Computed values

Calculations on WTe2 [No. 62] with r²SCAN+D4 yield a cell volume per atom of 27 Å³/atom.
Calculations on Ra3In2O5I2 [I4/mmm] with r²SCAN+rVV10 yield a cell volume per atom of 23 Å³/atom.
Calculations on BiCaO2Br [No. 65] with PBEsol yield a cell volume per atom of 19 Å³/atom.
Calculations on Cs3MnCrO8 [R3m] with r²SCAN+U yield a cell volume per atom of 20 Å³/atom.
Calculations on Al6UTh [No. 225] with PBE yield a cell volume per atom of 21 Å³/atom.
Calculations on Pb2TlSe6 [No. 140] with r²SCAN+rVV10 yield a cell volume per atom of 27 Å³/atom.
Calculations on Rh2CuTlSe4 [No. 160] with r²SCAN+rVV10 yield a cell volume per atom of 21 Å³/atom.
Calculations on AlSmO3 [No. 74] with r2SCAN yield a cell volume per atom of 10 Å³/atom. In the lab, AlSmO3 (Pnma) shows a volume of 10.46 Å³/atom (diffraction).
With r2SCAN, we obtain for Cu2Ni4Ca [No. 136] a cell volume per atom of 13 Å³/atom.
Calculations on SrPdGa3 [Cmcm] with r2SCAN yield a cell volume per atom of 20 Å³/atom.
With HSE06+D3, we obtain for MoSeBr [F-43m] a cell volume per atom of 21 Å³/atom.
Calculations on dolomite-type BaTiB2O6 [No. 148] with r2SCAN yield a cell volume per atom of 12 Å³/atom. In the lab, it shows a volume of 11.92 Å³/atom (diffraction).
Calculations on CsCuH2S2 [P21/c] with r²SCAN+rVV10 yield a cell volume per atom of 24 Å³/atom.
Calculations on pyrite-type CuS2 with r2SCAN yield a cell volume per atom of 16 Å³/atom. Measurements on CuS2 (Pa-3) find a volume of 16.17 Å³/atom (diffraction).
With optB86b-vdW, we obtain for AuPS4 [No. 82] a cell volume per atom of 21 Å³/atom. In experiments on AuPS4 (P-1), the volume is 26.50 Å³/atom (diffraction).
With r²SCAN+rVV10, we obtain for Sn4As3 [No. 166] a cell volume per atom of 25 Å³/atom. When it is measured, the volume is 24.76 Å³/atom (diffraction).
With r²SCAN+rVV10, we obtain for Sn2P2Se6 [P21/c] a cell volume per atom of 26 Å³/atom. Experimentally, Sn2P2Se6 (P21/c) has a volume of 25.25 Å³/atom (diffraction).
With PBE, we obtain for Al6CaCsGe2 [No. 123] a cell volume per atom of 25 Å³/atom.
With r²SCAN+rVV10, we obtain for BaNH [No. 107] a cell volume per atom of 17 Å³/atom.
With r2SCAN, we obtain for beta-DyAl3 [R-3m] a cell volume per atom of 19 Å³/atom.
Calculations on PbCl2F2 [No. 139] with r²SCAN+rVV10 yield a cell volume per atom of 26 Å³/atom.
With r2SCAN, we obtain for AlZn [No. 129] (without spin polarization) a cell volume per atom of 15 Å³/atom.
With r2SCAN, we obtain for magnesite (MgCO3) [R-3c] a cell volume per atom of 9 Å³/atom. Experiment gives it a volume of 9.31 Å³/atom (297 K, diffraction).
Calculations on Al3ThLa [No. 63] with r2SCAN yield a cell volume per atom of 26 Å³/atom.